First-principles data

PBEsol gives Nb3Ru5Ir4 in Pmmm a θ_D from the mean sound velocity of 462.1 K.
PBEsol gives TiMnIrGe in F-43m a frequency of the lowest Γ-point optical mode (negative values denote imaginary frequencies) of 201.6 cm⁻¹.
r2SCAN predicts that HfO2 in Pca21 has a V/N of 11 A^3/atom. Experimentally, HfO2 (P21/c) has a volume of 11.53 Å³/atom (diffraction).
r2SCAN predicts that NaIn3 in Pm-3m has a ν_VRH of 0.285, an aggregate compressional wave velocity V_P of 3.089 km/s, a transverse elastic wave velocity in the polycrystal of 1.694 km/s and a θ_D from the mean sound velocity of 192.1 K.
SevenNet-l3i5 (machine-learned potential) predicts that Co5AuAgIn5 in Cm has a V/N of 19 A^3/atom.
HSE06 gives In6AsSb5 in Pmm2 (on the lattice of Ga6AsSb5) a calculated direct gap E_g,dir of 1.089 eV.
r2SCAN+D4 predicts that 27H-SiC (-0.5% uniaxial strain along [11-20]) has an E_strain of 0.406 meV per atom and a σ (uniaxial, tension positive) of -2.542 GPa.
AM05 gives Sc3PtGa5 in P-62m (remark: doubtful: it includes the strain energy of another functional's geometry) a ΔE_f of -0.8 eV per atom.
PBEsol predicts that Mg2Cd2SSe3 in P3m1 has a ΔE_f of -0.9 eV per atom.
HSE12 predicts that Na2BrI in R-3m (P2/m order with 50% unlike pairs) has a total energy with respect to the R-3m-ordered phase of 0.000 meV per atom.
HSE06 predicts that La3AuN3 in P4/mmm (+2.25% uniaxial strain along [100], other dimensions held) has a calculated bandgap energy of 0.0 eV.
r2SCAN gives FeRh2Al4 in I4/mmm a mass density of 6.220 g/cc, a mean NN distance of 2.521 Å, a unit-cell parameter a of 5.801 Å, a unit cell dimension c of 5.863 Å and a Rh-site bond length averaged over the 8 nearest neighbours of 2.521 Å.